- orthorhombic silicon disulfide: r²SCAN+D3(BJ) (remark: without LO-TO splitting) highest optical phonon frequency at Γ 626 cm⁻¹; vs lab value: highest zone-centre phonon 630 cm⁻¹ (bulk chain structure of edge-sharing tetrahedra, Raman)
- TaSnSe2 [P-6m2]: MACE-MPA-0 (machine-learned potential) (remark: without LO-TO splitting) highest optical phonon frequency at Γ 252 cm⁻¹
- ZnSbSe2S [P-1]: HSE06+D3(BJ) (remark: without LO-TO splitting) highest optical phonon frequency at Γ 385 cm⁻¹
- Ti2V2W3 [R-3m]: SevenNet-0 (machine-learned potential) (remark: without LO-TO splitting) highest optical phonon frequency at Γ 288 cm⁻¹
- cubic ruthenium ditelluride, at a pressure of 3 GPa: GGA-PBEsol (remark: without LO-TO splitting) highest optical phonon frequency at Γ 247 cm⁻¹; vs lab value: RuTe2 (Pa-3) at ambient pressure: highest zone-centre phonon 247 cm⁻¹ (single crystal, 80 K, far-infrared reflectance peak)
- Ge2Si7C [R3m]: r²SCAN (remark: without LO-TO splitting) highest optical phonon frequency at Γ 746 cm⁻¹
- IrTeI [P3m1]: LDA (remark: without LO-TO splitting) highest optical phonon frequency at Γ 198 cm⁻¹
- MoNbAl2 [P4/mmm]: GGA-PBEsol (remark: without LO-TO splitting) highest optical phonon frequency at Γ 347 cm⁻¹
- CsCl-type KH [Pm-3m]: PBE0 (remark: without LO-TO splitting) highest optical phonon frequency at Γ 396 cm⁻¹
- ZrMo3N2 [Amm2]: GGA-PBEsol (remark: without LO-TO splitting) highest optical phonon frequency at Γ 688 cm⁻¹
- WRu2Co [P4/mmm]: GGA-PBEsol (remark: without LO-TO splitting) highest optical phonon frequency at Γ 215 cm⁻¹
- LaTlSe2 [P63/mmc]: r²SCAN (remark: without LO-TO splitting) highest optical phonon frequency at Γ 190 cm⁻¹
- FrYO2 [P6_3/mmc]: HSE (remark: without LO-TO splitting) highest optical phonon frequency at Γ 496 cm⁻¹
- ordered Hg0.25Zn0.75Se0.25Te0.75 [R3m], at a pressure of 2 GPa: PET-MAD-S 1.6 (machine-learned potential) (remark: without LO-TO splitting) highest optical phonon frequency at Γ 223 cm⁻¹
- MgRuIrAl [F-43m]: GGA-PBEsol (remark: without LO-TO splitting) highest optical phonon frequency at Γ 357 cm⁻¹
- tellurium [P3_121], uniaxial strain ∥ [0001]: -0.5%: PBEsol+D3(BJ) (remark: doubtful: it relaxed to a cell whose proportions differ from the given one's by over 8%; without LO-TO splitting) highest optical phonon frequency at Γ 128 cm⁻¹; vs lab value: unstrained Te (crystalline tellurium, P3121): highest zone-centre phonon 142 cm⁻¹ (Raman scattering)
- hexagonal hafnium diboride, +2% strain along the [1-100] axis, no transverse cell relaxation: HSE (remark: without LO-TO splitting) highest optical phonon frequency at Γ 822 cm⁻¹
- ordered Cd0.2Zn0.8O [R3m], +3% biaxial (0001) strain at constant perpendicular cell length: MACE-MPA-0 (machine-learned potential) (remark: without LO-TO splitting) highest optical phonon frequency at Γ 502 cm⁻¹
- CuPt [P4/nmm]: r²SCAN (remark: without LO-TO splitting) highest optical phonon frequency at Γ 243 cm⁻¹
- CuGe2P3 [Imm2]: PET-MAD-S 1.6 (machine-learned potential) (remark: without LO-TO splitting) highest optical phonon frequency at Γ 366 cm⁻¹
- Rb2KTlBr4 [P2/m]: LDA (remark: without LO-TO splitting) highest optical phonon frequency at Γ 130 cm⁻¹
- Li2TlRhO4 [P2/m]: GGA-PBEsol (remark: without LO-TO splitting) highest optical phonon frequency at Γ 485 cm⁻¹
- rock-salt indium nitride, -0.8% (110) biaxial strain: GFN1-xTB (tight binding) (remark: without LO-TO splitting) highest optical phonon frequency at Γ 274 cm⁻¹; vs lab value: InN (F-43m): highest zone-centre phonon 457 cm⁻¹ (film, Raman scattering)
- KAlGeO4 [I-4]: HSE (remark: without LO-TO splitting) highest optical phonon frequency at Γ 951 cm⁻¹
- ordered In0.5Ga0.5P0.5Sb0.5 [Pmm2], lattice fixed to that of InGaAsSb: CHGNet 0.3.0 (machine-learned potential) (remark: without LO-TO splitting) highest optical phonon frequency at Γ 208 cm⁻¹
- AlB4P3As2 [R3m]: GFN1-xTB (tight binding) (remark: without LO-TO splitting) highest optical phonon frequency at Γ 721 cm⁻¹
- FeAsTe [P21/c]: N12 (remark: without LO-TO splitting) highest optical phonon frequency at Γ 345 cm⁻¹
- SrPtO3 [Imma], -1% biaxial strain in the (100) plane: r²SCAN (remark: without LO-TO splitting) highest optical phonon frequency at Γ 660 cm⁻¹
- Ti2TaPd3Ge3 [Amm2]: GGA-PBEsol (remark: without LO-TO splitting) highest optical phonon frequency at Γ 276 cm⁻¹
- Mg2ZnS3 [Cc], lattice fixed to that of Mg2ZnSe3: PET-OMat-S (machine-learned potential) (remark: without LO-TO splitting) highest optical phonon frequency at Γ 266 cm⁻¹
- Sn3CGe2 [I-4m2]: r²SCAN (remark: without LO-TO splitting) highest optical phonon frequency at Γ 450 cm⁻¹
- wurtzite cadmium selenide, -0.5% (10-10) biaxial strain: GGA-PBEsol (remark: without LO-TO splitting) highest optical phonon frequency at Γ 187 cm⁻¹